DFT results

ω-zirconium [P6/mmm, hexagonal] by PBEsol → a-axis length 4.968 Å, lattice parameter c 3.103 Å, density 6.852 g/cm³, mean nearest-neighbor separation 2.946 Å, smallest interatomic separation 2.868 Å [experiment: a = 5.04, c = 3.132 Å (synchrotron X-ray diffraction), density = 6.59 g/cm³ (ω)]
Nb1 S4 W1, 2D form by LDA → a-axis length 3.209 Å, unit-cell parameter b 5.573 Å, z_max − z_min of the atomic positions 3.106 Å
alpha-germanium monotelluride [R3m, rhombohedral], neutral Ge-on-Te antisite defect, biaxially strained by -1.5% in the (0001) plane, supercell of 32 atoms, germanium-rich by PBEsol → defect formation enthalpy ΔH_f 1.00 eV
Cd2 S3 Se1 Zn2 [Cm, monoclinic] by PET-OMAD-S (machine-learned potential) → E_form -0.67 eV per atom